First-principles data

## O₈Ta₂W (Cm, monoclinic), +1.5% biaxial strain in the (001) plane
DFT (PBEsol) results
a: 20.94 Å
length of lattice vector b: 3.853 Å
cell parameter along the c axis: 3.858 Å
crystallographic density Dx: 7.189 g/cm³
average nearest-neighbor distance ⟨dNN⟩: 1.913 Å
ε⊥ (normal to the (001) plane): -0.447 %

## Sc3GaAlN5 (I4mm)
hybrid DFT (HSE06) results
calculated min. direct gap: 1.416 eV

## IrTa (I4₁/amd, tetragonal)
r2SCAN-L results
calculated band-gap energy: 0.0 eV

## C₂MnN₂S₂ (P1̄, triclinic)
rVV10 results
a: 3.914 Å
length of lattice vector b: 5.674 Å
cell parameter along the c axis: 6.031 Å
crystallographic density Dx: 2.307 g/cm³
average nearest-neighbor distance ⟨dNN⟩: 1.432 Å

## Au₃Pt (C2/m, monoclinic), -1.2% biaxial strain in the (001) plane
EAM (force field) results
atomic volume: 17 Å3/atom

## ThCr2Si2-type As₂Rh₂Sr, +2.4% uniaxial strain along [001]
OFR2 results
density of electronic states g(E) within roughly 0.2 eV on either side of the Fermi level: 0.556 states/eV per atom
E_strained − E_unstrained: 1.364 meV per atom
applied uniaxial stress (σ > 0 for tension): 1.387 GPa

## Sr2AlAsO6 (Fm-3m), -1% uniaxial strain along [111]
r2SCAN+D3(BJ)-ATM results
remark: without LO-TO splitting
ω_max(Γ): 815 cm^-1

## KNa4CuO2Se (P4/mmm), +1.5% uniaxial strain along [001]
DFT (PBEsol) results
E_strained − E_unstrained: 1.113 meV per atom
applied uniaxial stress (σ > 0 for tension): 1.123 GPa

## Hf4N2AsTe (P-6m2)
DFT (PBEsol) results
remark: without LO-TO splitting
ω_max(Γ): 492 cm^-1

## Cu2InGaTe4 (I-42m), +0.5% biaxial strain in the (001) plane
DFT (PBEsol) results
atomic volume: 28 Å3/atom

## ordered Hf₀.₂₅Ti₀.₇₅Ir (Imm2, orthorhombic)
DFT (r2SCAN) results
heat of formation: -0.9 eV/atom

## CdZnTe2 (P3m1)
HISS results
calculated band-gap energy: 2.0 eV

## BeHg₃S₃Te (R3m, rhombohedral)
SOGGA results
highest zone-center phonon frequency of the computed cell: 515.1 cm^-1
BeHg₃Te₄–BeHg₃S₄ mixing energy (P4̄3m endmembers as reference): 20.81 meV per atom

## gallium(III) phosphide (Pa3̄, cubic)
DFT (PBEsol) results
remark: without LO-TO splitting
ω_max(Γ): 370 cm^-1
experiment: GaP (F-43m): highest zone-centre phonon = 366 cm⁻¹ (300 K, infrared reflectivity)

## La₃SSe₂Te₃Tl₃ (Cm, monoclinic)
DFT (r2SCAN) results
calculated band-gap energy: 1.8 eV

## GePb₄Te₅ (I4/mmm, tetragonal), on the lattice of Pb4SnTe5
DSH results
calculated band-gap energy: 1.0 eV